According to AM05, orthorhombic HfPt5 (space group Cmmm, #65) has a mean atomic volume of 15.4 Å^3/atom. According to DFT (LDA), tetragonal Y3Au2Ga (space group P4/mmm, #123) (uniaxial strain ∥ [100]: +1.5%) has a mean atomic volume of 21.7 Å^3/atom. At the DFT-HSE06 level, tetragonal CdCo2P2 (space group I4/mmm, #139) (+0.75% isotropic strain within the (100) plane) shows a softest optical mode frequency at q = 0 (negative if unstable) of 120.6 1/cm. According to DFT-PBEsol, rhombohedral La2RuLi3 (space group R-3m, #166) (remark: doubtful: the cell is unstable against strain in DFT) has a stiffness matrix element C11 of 60.83 GPa, a stiffness matrix element C12 of 73.21 GPa, a stiffness matrix element C13 of 22.71 GPa, a stiffness matrix element C33 of 67.70 GPa and a stiffness matrix element C44 of 22.10 GPa. According to DFT-PBEsol, orthorhombic WIrRh2 (space group Cmcm, #63) has a density of states within about 0.4 eV of the Fermi energy of 0.669 states/eV per atom, a modulus of rigidity (Hill average) of 176.7 GPa, a Hill-averaged Young's modulus of 452.5 GPa, a max. Γ phonon freq. (computed cell) of 243.2 1/cm, a ΔH_mix relative to WIr3 (P63/mmc) and WRh3 (P63/mmc) of -6.568 meV per atom and a Poisson's ratio from the Hill-averaged bulk and shear moduli of 0.280. At the TM level, trigonal CaMgVI6 (space group P312, #149) (+2% isotropic strain within the (0001) plane) shows a magnetic moment per atom of 0.33 μB/atom. According to r2SCAN+rVV10, tetragonal YInSc2Te2 (space group P4mm, #99) (+0.8% isotropic strain within the (001) plane) has a density of states within about 0.2 eV of the Fermi energy of 0.900 states/eV per atom. According to DFT-PBEsol, tetragonal InB3As2Sb2 (space group P-4m2, #115) (cell parameters taken from InB3P2Sb2) has a density of states within about 0.2 eV of the Fermi energy of 0.065 states/eV per atom. At the DFT (LDA) level, rhombohedral MgCN2 (space group R-3m, #166) (+0.5% isotropic strain within the (11-20) plane) shows a calculated E_g (direct) of 4.316 eV. At the DFT-HSE06 level, 3C-SiC (space group F-43m) (+0.75% shear strain between [110] and [001]) shows a calculated band-gap energy of 2.33 eV. Experiment gives unstrained SiC (3C, F-43m) a band gap of 2.23 eV (300 K). According to TASK, tetragonal ZnLaScCd (space group I-4m2, #119) (cell parameters taken from MgLaScCd) has a density of states within about 0.2 eV of the Fermi energy of 0.880 states/eV per atom and a ⟨v_F⟩ of 3.648 10⁵ m/s. At the PET-OMat-S (machine-learned potential) level, B33 HfPt (space group Cmcm) shows a mean atomic volume of 18.9 Å^3/atom. In the lab, HfPt (Pm-3m) shows a volume of 16.85 Å³/atom (diffraction). According to DFT (LDA), hexagonal BaIrTe (space group P-6m2, #187) has a mean atomic volume of 26.9 Å^3/atom. According to HSEsol+SOC, Pb7Ge4Si (space group P3m1) has a mean atomic volume of 31.8 Å^3/atom. At the TPSSh level, trigonal Sn6SSe4Te (space group P3m1, #156) (cell parameters taken from Ge6SSe4Te) (remark: doubtful: the gap is so narrow that the bands may be crossed or inverted) shows a calculated E_g (direct) of 0.453 eV. According to DFT-HSE06, B2 VRu (+3% isotropic strain within the (110) plane) has a calculated band-gap energy of 0.00 eV. Experimentally, unstrained VRu (CsCl type, Pm-3m) has a band gap of 0 eV (a metal, no gap).